First-principles data

CsBi4Te6 [C2/m], +1% biaxial strain in the (100) plane; r2SCAN; mean atomic volume: 38.8 Å3/atom [lab value: unstrained CsBi4Te6 (C2/m): volume = 36.49 Å³/atom (293 K, diffraction)]
MgHgS2 [Cm], +2% biaxial strain in the (001) plane; r2SCAN; mean atomic volume: 24.5 Å3/atom
orthorhombic PbZnTe2 [Amm2]; rev-vdW-DF2; mean atomic volume: 30.1 Å3/atom
SrCaIr2Al6 [Amm2]; HSE06; mean atomic volume: 20.1 Å3/atom
CrVO4-type AlPO4; SevenNet-l3i5+D3(BJ) (machine-learned potential); mean atomic volume: 9.7 Å3/atom [lab value: AlPO4 (P3221): volume = 12.88 Å³/atom (298 K, diffraction)]
ZrVSb [I4/mmm]; PET-MAD-S 1.6 (machine-learned potential); mean atomic volume: 19.5 Å3/atom
Cu3Al [P63/mmc], -0.75% biaxial strain in the (10-10) plane; r2SCAN; mean atomic volume: 12.0 Å3/atom
rhombohedral CuNiAl12 [R-3], under uniaxial strain of -0.5% in the [11-20] direction; PBEsol; mean atomic volume: 15.1 Å3/atom
V2GaSi [P63/mmc]; r2SCAN; mean atomic volume: 15.0 Å3/atom
hexagonal YC [P-6m2]; r2SCAN; mean atomic volume: 16.7 Å3/atom
hexagonal Bi2GeN [P63/mmc]; OFR2; mean atomic volume: 20.9 Å3/atom
tetragonal Mo4Ru2NiAl9 [P4mm]; r2SCAN; mean atomic volume: 14.5 Å3/atom
NbW3Se5Te3 [P3m1], +3% uniaxial strain along [0001]; rVV10; mean atomic volume: 24.2 Å3/atom
hexagonal Fe6BSi2 [P-62m], under biaxial strain of +3% in the (0001) plane; PET-OMat-S (machine-learned potential); mean atomic volume: 11.0 Å3/atom
Zn4Sb2S [I4/mmm]; N12; mean atomic volume: 21.5 Å3/atom
W2Ru3Ni [Cm], -2.4% biaxial strain in the (100) plane; HSE06; mean atomic volume: 13.6 Å3/atom
cubic TiCoCuAl [F-43m]; PBEsol; mean atomic volume: 12.6 Å3/atom
orthorhombic Y6Rh2Al5ZnGe4 [Amm2]; PBEsol; mean atomic volume: 19.2 Å3/atom
triclinic La2AgAuO4 [P-1], under uniaxial strain of -1% in the [010] direction; r2SCAN; mean atomic volume: 18.2 Å3/atom
tetragonal AlMo8 [I4/mmm]; SG4; mean atomic volume: 15.3 Å3/atom
MnV2S6 [C2/m]; rev-vdW-DF2; mean atomic volume: 16.8 Å3/atom
Cs3RhCl6 [R-3]; r2SCAN; mean atomic volume: 34.0 Å3/atom
orthorhombic LaNi4Ge [Cmmm]; PBEsol; mean atomic volume: 14.3 Å3/atom
tetragonal ordered CoMoSi1.5Ge0.5 [P4mm]; r2SCAN; mean atomic volume: 12.5 Å3/atom
monoclinic Ta3W2 [C2/m]; PBEsol; mean atomic volume: 16.7 Å3/atom
tetragonal Sr3Cu2Fe2O5S2 [I4/mmm], under biaxial strain of -1% in the (001) plane; PBEsol; mean atomic volume: 13.6 Å3/atom
MnPd11 [Immm], +1.6% biaxial strain in the (001) plane; PET-OMat-S (machine-learned potential) (remark: not the ground state); mean atomic volume: 15.3 Å3/atom
hexagonal MnNiGe [P63/mmc]; MACE-MPA-0 (machine-learned potential); mean atomic volume: 13.0 Å3/atom
TiNb5NiPt [Pmm2]; PBEsol; mean atomic volume: 16.2 Å3/atom
tetragonal FeCo2Ga3 [P4/mmm]; PBEsol; mean atomic volume: 11.5 Å3/atom
tetragonal ordered Ba0.5Ca0.5SnO3 [P4/mmm]; SCAN+rVV10; mean atomic volume: 13.4 Å3/atom
orthorhombic ZnSi5 [Cmmm]; r2SCAN; mean atomic volume: 14.5 Å3/atom